PBE run on PtNiAl3 (P3m1) finished: lattice constant a = 4.151 Å, lattice constant c = 5.075 Å, density = 7.340 g/cm³, mean distance to the nearest neighbour = 2.486 Å, shortest distance from Pt to its first shell of neighbours = 2.513 Å, longest distance from Pt to its first shell of neighbours = 2.866 Å
PBE+D3(BJ) run on ordered WS0.75Se1.25 (P3m1, No. 156), ε_biax = +1% in the (0001) plane finished: lattice constant a = 3.261 Å, lattice constant c = 24.99 Å, density = 8.850 g/cm³, mean distance to the nearest neighbour = 2.489 Å, shortest distance from Se to its first shell of neighbours = 2.530 Å, longest distance from Se to its first shell of neighbours = 2.538 Å
PBEsol run on Re3Mn3In2C2 (P4mm, No. 99), ε_biax = -0.5% in the (110) plane (remark: not the ground state) finished: lattice constant a = 4.038 Å, lattice constant c = 7.955 Å, density = 12.51 g/cm³, mean distance to the nearest neighbour = 2.134 Å, shortest distance from Mn to its first shell of neighbours = 1.870 Å, longest distance from Mn to its first shell of neighbours = 2.020 Å
PBEsol run on InAlCO (P3m1, No. 156) finished: lattice constant a = 3.419 Å, lattice constant c = 5.403 Å, density = 5.156 g/cm³, mean distance to the nearest neighbour = 1.993 Å, shortest distance from Al to its first shell of neighbours = 1.915 Å, longest distance from Al to its first shell of neighbours = 2.017 Å
r2SCAN run on Pb3SSe2 (Immm, No. 71) finished: lattice constant a = 4.318 Å, lattice constant b = 6.116 Å, lattice constant c = 12.96 Å, density = 7.874 g/cm³, mean distance to the nearest neighbour = 3.029 Å
PBE run on WHfO4 (Cmmm), +2.4% biaxial strain in the (001) plane finished: lattice constant a = 6.988 Å, lattice constant b = 7.166 Å, lattice constant c = 2.987 Å, density = 9.466 g/cm³, mean distance to the nearest neighbour = 2.062 Å, shortest distance from W to its first shell of neighbours = 2.045 Å
PBE run on GeSnO3 (I4/m, No. 87), at a pressure of 0.5 GPa finished: lattice constant a = 13.50 Å, lattice constant c = 3.728 Å, density = 4.678 g/cm³, mean distance to the nearest neighbour = 1.962 Å, mean distance from the Sn site to its 5 nearest neighbours = 2.057 Å
PBEsol run on CsCl-type MgDy finished: lattice constant a = 3.771 Å, density = 5.785 g/cm³, mean distance to the nearest neighbour = 3.266 Å [measured: a = 3.767 Å (cubic)]
PBEsol run on TaSiC2 (P3m1), at 1.5 GPa finished: lattice constant a = 3.205 Å, lattice constant c = 16.29 Å, density = 8.012 g/cm³, mean distance to the nearest neighbour = 1.953 Å, shortest distance from Si to its first shell of neighbours = 1.871 Å, longest distance from Si to its first shell of neighbours = 1.965 Å
PBE+U run on Ba5TbV4O15 (P1) finished: lattice constant a = 5.767 Å, lattice constant b = 5.800 Å, lattice constant c = 12.32 Å
LDA run on CaCeCuO4 (Aem2, No. 39), ε_biax = -1% in the (001) plane finished: lattice constant a = 5.409 Å, lattice constant b = 5.039 Å, lattice constant c = 12.12 Å, density = 6.188 g/cm³, mean distance to the nearest neighbour = 2.029 Å, shortest distance from Ca to its first shell of neighbours = 2.210 Å
r2SCAN run on In4Ga2P3As3 (Cm, No. 8), [001] axis strained uniaxially by +1% finished: lattice constant a = 13.73 Å, lattice constant b = 4.117 Å, lattice constant c = 11.86 Å, density = 5.037 g/cm³, mean distance to the nearest neighbour = 2.464 Å, shortest distance from P to its first shell of neighbours = 2.366 Å
LDA run on RbFeMo2O8 (P-3m1, No. 164) finished: lattice constant a = 5.506 Å, lattice constant c = 7.068 Å, density = 4.128 g/cm³, mean distance to the nearest neighbour = 1.857 Å, shortest distance from O to its first shell of neighbours = 1.728 Å, longest distance from O to its first shell of neighbours = 1.838 Å [measured: a = 5.69, c = 7.48 Å]
PBE run on ordered Sn0.0625Ge0.0625Si0.875 (P-42m, No. 111) finished: lattice constant a = 5.556 Å, lattice constant c = 11.11 Å, density = 2.830 g/cm³, mean distance to the nearest neighbour = 2.392 Å
rVV10 run on Ge3HfTi2O9 (P4mm, No. 99) finished: lattice constant a = 3.857 Å, lattice constant c = 13.40 Å, density = 5.300 g/cm³, mean distance to the nearest neighbour = 1.975 Å
PBEsol run on NbAg (Cmmm) (remark: doubtful) finished: lattice constant a = 3.719 Å, lattice constant b = 4.013 Å